Simulation summary

Within CHGNet 0.3.0 (machine-learned potential), C15b AuBe₅ is found to have a speed of sound (longitudinal, polycrystalline) of 4.861 km s⁻¹, a transverse wave speed c_T in a polycrystalline solid of 2.197 km s⁻¹ and a θ_D from the mean sound velocity of 346.7 K.
rock-salt InP in Fm-3m was studied in PET-OMAD-S (machine-learned potential), where its speed of sound (longitudinal, polycrystalline) equals 4.689 km s⁻¹, its transverse wave speed c_T in a polycrystalline solid equals 2.523 km s⁻¹ and its θ_D from the mean sound velocity equals 307.1 K. In experiments on InP (F-43m), the transverse speed of sound is 3.08 km/s and the Debye temperature is 321 K. In experiments on InP (zincblende, F-43m), the longitudinal speed of sound is 5.13 km/s (300 K).
Within PET-MAD-S 1.6 (machine-learned potential), LaAgCs₂Cl₆ in Fm3̄m, #225 is found to have a speed of sound (longitudinal, polycrystalline) of 3.138 km s⁻¹, a transverse wave speed c_T in a polycrystalline solid of 1.555 km s⁻¹ and a θ_D from the mean sound velocity of 161.9 K.
Within CHGNet 0.3.0 (machine-learned potential), YBi in Fm-3m (on the lattice of YSb) is found to have a speed of sound (longitudinal, polycrystalline) of 3.409 km s⁻¹, a transverse wave speed c_T in a polycrystalline solid of 1.305 km s⁻¹ and a θ_D from the mean sound velocity of 141.8 K.
rock-salt indium mononitride in Fm3̄m, #225 (using the ZrN cell parameters) was studied in PET-OMat-S (machine-learned potential), where its speed of sound (longitudinal, polycrystalline) equals 6.416 km s⁻¹, its transverse wave speed c_T in a polycrystalline solid equals 3.547 km s⁻¹ and its θ_D from the mean sound velocity equals 512.0 K. In experiments on unstrained InN (wurtzite, P63mc), the Debye temperature is 660 K (calorimetric, calorimetry).
Within PBEsol, rock-salt PbTe in Fm-3m is found to have a speed of sound (longitudinal, polycrystalline) of 3.133 km s⁻¹, a transverse wave speed c_T in a polycrystalline solid of 1.817 km s⁻¹ and a θ_D from the mean sound velocity of 186.6 K. Measurements on PbTe (Fm-3m) find a longitudinal speed of sound of 2807 m/s, a transverse speed of sound of 1610 m/s (300 K, ultrasonic pulse-echo) and a Debye temperature of 135.2 K (rock-salt, from thermal expansion V(T) fit, powder X-ray diffraction).
Within PBEsol, cubic barium silicide in P4₁32, #213 is found to have a speed of sound (longitudinal, polycrystalline) of 4.913 km s⁻¹, a transverse wave speed c_T in a polycrystalline solid of 2.847 km s⁻¹ and a θ_D from the mean sound velocity of 323.1 K. Measurements on BaSi2 (Pnma) find a longitudinal speed of sound of 4.1 km/s (measured sound velocity) and a Debye temperature of 260 K.
alpha-manganous sulfide in Fm3̄m, #225 was studied in PET-OMat-S (machine-learned potential) (remark: not the ground state), where its speed of sound (longitudinal, polycrystalline) equals 5.286 km s⁻¹, its transverse wave speed c_T in a polycrystalline solid equals 3.316 km s⁻¹ and its θ_D from the mean sound velocity equals 437.2 K. In experiments on it, the Debye temperature is 419 K (NaCl type, from elastic constants).
Within MACE-MPA-0 (machine-learned potential), TaSrO₃ in Pm3̄m, #221 (using the BaTaO₃ cell parameters) is found to have a speed of sound (longitudinal, polycrystalline) of 5.383 km s⁻¹, a transverse wave speed c_T in a polycrystalline solid of 2.804 km s⁻¹ and a θ_D from the mean sound velocity of 386.4 K.
α-caesium tin iodide was studied in PET-OMat-S (machine-learned potential), where its speed of sound (longitudinal, polycrystalline) equals 2.494 km s⁻¹, its transverse wave speed c_T in a polycrystalline solid equals 1.302 km s⁻¹ and its θ_D from the mean sound velocity equals 117.8 K.
Within PET-OMAD-S (machine-learned potential), B2 CoAl in Pm-3m is found to have a speed of sound (longitudinal, polycrystalline) of 7.237 km s⁻¹, a transverse wave speed c_T in a polycrystalline solid of 4.244 km s⁻¹ and a θ_D from the mean sound velocity of 625.3 K. In the lab, CoAl (Pm-3m) shows a Debye temperature of 630 K (calorimetric, adiabatic low-temperature calorimetry).
FePt₃ in Pm3̄m, #221 (using the Ni₃Fe cell parameters) was studied in EAM (force field), where its speed of sound (longitudinal, polycrystalline) equals 5.525 km s⁻¹, its transverse wave speed c_T in a polycrystalline solid equals 1.622 km s⁻¹ and its θ_D from the mean sound velocity equals 246.8 K.
Within MACE-MPA-0 (machine-learned potential), AlNiFeRu in F4̄3m, #216 is found to have a speed of sound (longitudinal, polycrystalline) of 6.101 km s⁻¹, a transverse wave speed c_T in a polycrystalline solid of 3.023 km s⁻¹ and a θ_D from the mean sound velocity of 431.6 K.
Within SevenNet-0 (machine-learned potential), vacancy-ordered double perovskite rubidium hexachlorostannate(IV) is found to have a speed of sound (longitudinal, polycrystalline) of 1.755 km s⁻¹, a transverse wave speed c_T in a polycrystalline solid of 0.683 km s⁻¹ and a θ_D from the mean sound velocity of 72.75 K.
B1 strontium monosulfide was studied in SevenNet-l3i5 (machine-learned potential), where its speed of sound (longitudinal, polycrystalline) equals 4.818 km s⁻¹, its transverse wave speed c_T in a polycrystalline solid equals 2.716 km s⁻¹ and its θ_D from the mean sound velocity equals 296.8 K.
inverse perovskite PbBa₃O was studied in LDA, where its speed of sound (longitudinal, polycrystalline) equals 3.414 km s⁻¹, its transverse wave speed c_T in a polycrystalline solid equals 2.000 km s⁻¹ and its θ_D from the mean sound velocity equals 210.9 K.
rock-salt stannous sulfide in Fm3̄m, #225 was studied in RPBE, where its speed of sound (longitudinal, polycrystalline) equals 4.292 km s⁻¹, its transverse wave speed c_T in a polycrystalline solid equals 2.474 km s⁻¹ and its θ_D from the mean sound velocity equals 276.8 K. In experiments on SnS (Pnma), the longitudinal speed of sound is 3715 m/s (ultrasonic pulse echo) and the transverse speed of sound is 1701 m/s (ultrasonic pulse echo). In experiments on SnS (orthorhombic, Pnma), the Debye temperature is 270 K (80 K).
nickel (Ni) in Fd3̄m, #227 was studied in r2SCAN (remark: doubtful), where its speed of sound (longitudinal, polycrystalline) equals 5.939 km s⁻¹, its transverse wave speed c_T in a polycrystalline solid equals 3.205 km s⁻¹ and its θ_D from the mean sound velocity equals 476.6 K. Measurements on Ni (Fm-3m) find a longitudinal speed of sound of 5.63 km/s (293 K, isotropic solid). Measurements on Ni (fcc, Fm-3m) find a transverse speed of sound of 3080 m/s, or 3.08 km/s and a Debye temperature of 390 K.
Within MACE-MPA-0 (machine-learned potential), B2 ZrRu in Pm-3m is found to have a speed of sound (longitudinal, polycrystalline) of 5.646 km s⁻¹, a transverse wave speed c_T in a polycrystalline solid of 2.850 km s⁻¹ and a θ_D from the mean sound velocity of 365.8 K.
Within PBEsol, L10 iron platinum in P4/mmm, #123 is found to have a speed of sound (longitudinal, polycrystalline) of 4.952 km s⁻¹, a transverse wave speed c_T in a polycrystalline solid of 2.664 km s⁻¹ and a θ_D from the mean sound velocity of 372.7 K. As measured, FePt (L1_0, P4/mmm) has a Debye temperature of 340 K (correlated Debye model).
Within MACE-MPA-0 (machine-learned potential), Zr₂SrBaO₆ in Fm3̄m, #225 (using the BaSrTi₂O₆ cell parameters) is found to have a speed of sound (longitudinal, polycrystalline) of 8.597 km s⁻¹, a transverse wave speed c_T in a polycrystalline solid of 4.507 km s⁻¹ and a θ_D from the mean sound velocity of 643.3 K.
Within MACE-MPA-0+D3(BJ) (machine-learned potential), SrMgFeH6 in F-43m is found to have a speed of sound (longitudinal, polycrystalline) of 5.376 km s⁻¹, a transverse wave speed c_T in a polycrystalline solid of 2.796 km s⁻¹ and a θ_D from the mean sound velocity of 449.3 K.
Within PBEsol, Sr2PbSnO6 in Fm-3m is found to have a speed of sound (longitudinal, polycrystalline) of 5.763 km s⁻¹, a transverse wave speed c_T in a polycrystalline solid of 3.175 km s⁻¹ and a θ_D from the mean sound velocity of 435.4 K.
Within PET-OMAD-S (machine-learned potential), K2AgInBr6 in Fm-3m is found to have a speed of sound (longitudinal, polycrystalline) of 3.157 km s⁻¹, a transverse wave speed c_T in a polycrystalline solid of 1.528 km s⁻¹ and a θ_D from the mean sound velocity of 161.6 K.